Simulation summary

Crystal, Space group, System, Functional, Remark, Result, experiment
Zr2TiS2Se4, "P3m1, #156", -, revTPSS, doubtful: it includes the strain energy of another functional's geometry, formation energy -1.36 eV/atom, -
Sr2Ca2Bi2S, I4/mmm, -, HSE, -, calculated smallest direct gap 1.191 eV, -
RuPdNi2Si8, P4/mmm, -, GGA-PBEsol, -, lowest optical phonon at the zone centre (negative if imaginary) 116.9 cm⁻¹; resistivity from phonons at 300 K (in the basal plane) 16.30 μΩ cm; resistivity from phonons at 300 K (along c) 20.07 μΩ cm; electron-phonon coupling constant λ 0.307; electrons' mean free path at 300 K 12.10 nm, -
ScAl2, "P63/mmc, #194", -, HSE, -, calculated band gap 0.00 eV, "ScAl2 (C15 (Cu2Mg type), Fd-3m): band gap 0 eV (a metal, no gap)"
Ba2CdO3, "P-3m1, #164", -, HSE, -, calculated smallest direct gap 3.751 eV, -
Li3PSe4, P-43m, -, DFT-LDA, -, bulk modulus 10 GPa, -
Zn2GeSiAs4, I-42m, -, PET-OMat-S (machine-learned potential), without LO-TO splitting, highest zone-center phonon frequency 376 cm-1, -
MgHg2Zn3Se6, "P3m1, #156", -, GGA-PBEsol, -, shear modulus (Hill average) 18.83 GPa; Young's modulus (Hill average) 50.73 GPa; elastic constant C11 79.49 GPa; elastic constant C12 43.72 GPa; elastic constant C13 37.83 GPa, -
FeNi2Te4, "C2/m, #12", (001) plane strained biaxially by +2%, CHGNet 0.3.0 (machine-learned potential), -, "energy relative to the unstrained cell 3.328 meV/atom; mean in-plane stress, positive in tension 1.230 GPa", -
Be4Te3O, Amm2, -, GGA-PBEsol, -, highest zone-centre vibration of the computed cell 666.1 cm⁻¹, -
ScNi, "Pm-3m, #221", -, GGA-PBEsol, without LO-TO splitting, highest zone-center phonon frequency 201 cm-1, -
ordered Cd0.25Zn0.75S, "Amm2, #38", (001) plane strained biaxially by -1.6%, HSE, -, calculated band gap 2.83 eV, "Cd0.25Zn0.75S (alloy, P63mc): band gap 3.2 eV (film, optical absorption)"
Ta6VCr2Co3, "Immm, #71", -, GGA-PBEsol, -, density of states within about 0.4 eV of the Fermi level 0.819 states/eV per atom; spin polarisation near the Fermi level 18.97 %; largest spin moment on one atom 0.830 μB, -
Rb2AcLaSe4, "P2/m, #10", with the lattice vectors of K2AcLaSe4, r²SCAN, -, mean distance to the nearest neighbour 3.131 Å; mean distance from the Rb site to its 6 nearest neighbours 3.411 Å, -
Cs2Na2STe, P4mm, -, PBEsol+D3(BJ), -, volume 31.7 Å³/atom, -
SrO2, Cmcm, -1% biaxial strain in the (001) plane, GGA-PBEsol, -, lowest optical phonon at the zone centre (negative if imaginary) 103.1 cm⁻¹; mean electronic relative permittivity 2.887; long-wavelength refractive index (mean over directions) 1.699, -